Ba2Mg17 in R-3m | r²SCAN | cell parameter a 10.63 Å | unit cell dimension c 15.51 Å
Hf3TaFe4 in P4/mmm | r²SCAN | cell parameter a 3.108 Å | unit cell dimension c 12.48 Å
KCdSbCl6 in P312 | HSE | cell parameter a 6.915 Å | unit cell dimension c 6.919 Å
titanium monosilicide (TiSi) in Cmmm | r²SCAN (remark: doubtful: a label or description may not fit the structure that was computed) | cell parameter a 3.651 Å | b-axis lattice constant 4.144 Å | unit cell dimension c 3.808 Å | mass density 4.378 g cm⁻³ | mean nearest-neighbour distance 2.638 Å | minimum interatomic distance 2.638 Å [observed: TiSi (Pnma): density = 4.21 g/cm³ (X-ray)]
cadmium metasilicate (CdSiO3) in R-3 | HSE | cell parameter a 4.878 Å | unit cell dimension c 15.10 Å | mass density 6.036 g cm⁻³ | mean nearest-neighbour distance 1.865 Å | mean interatomic distance between silicon and its 6 nearest neighbouring atoms 1.802 Å [observed: CdSiO3 (orthorhombic): density = 4.93 g/cm³ (298 K)]
Rh7Pt2 in P-31m | r²SCAN | cell parameter a 4.698 Å | unit cell dimension c 6.652 Å | mass density 14.51 g cm⁻³ | mean nearest-neighbour distance 2.675 Å | minimum interatomic distance 2.657 Å
Ge2SeTe in Cm | HSE | cell parameter a 7.518 Å | b-axis lattice constant 4.053 Å | unit cell dimension c 6.991 Å | mass density 5.771 g cm⁻³ | mean nearest-neighbour distance 2.674 Å | cell angle beta (conventional cell) 108.1 degrees
KRuO3 in P21/c | HSE | cell parameter a 7.270 Å | b-axis lattice constant 5.448 Å | unit cell dimension c 11.58 Å | mass density 3.096 g cm⁻³ | mean nearest-neighbour distance 1.956 Å | cell angle beta (conventional cell) 118.3 degrees
V4Mo in R-3m | r²SCAN | cell parameter a 4.255 Å | unit cell dimension c 13.10 Å | mass density 7.269 g cm⁻³ | mean nearest-neighbour distance 2.580 Å | minimum interatomic distance 2.563 Å
Hf3C2 in R-3m | r²SCAN | cell parameter a 3.287 Å | unit cell dimension c 23.88 Å | mass density 12.47 g cm⁻³ | mean nearest-neighbour distance 2.262 Å | minimum interatomic distance 2.241 Å
Ta2PdSe6 in C2/m | r2SCAN+D3(BJ) | cell parameter a 12.56 Å | b-axis lattice constant 3.383 Å | unit cell dimension c 10.48 Å [observed: a = 12.418, b = 3.369, c = 10.395 Å (layered monoclinic, single crystal, 100 K, synchrotron single-crystal XRD, on the paper's own axes)]
Th2S2SeH2, nanosheet | r²SCAN | cell parameter a 4.033 Å | thickness between the outermost atoms 7.289 Å